Simulation summary

compound & case & functional & result & observed \\
\hline
PbCl2-type BaBr2 & - & DFT (PBEsol) & average volume per atom 33 Å3/atom & volume 33.90 Å³/atom (diffraction) \\
tetragonal BiOI & r2SCAN+rVV10 optimized structure & QSGW with the vertex & computed band gap 2.7 eV & band gap 1.76 eV (indirect) \\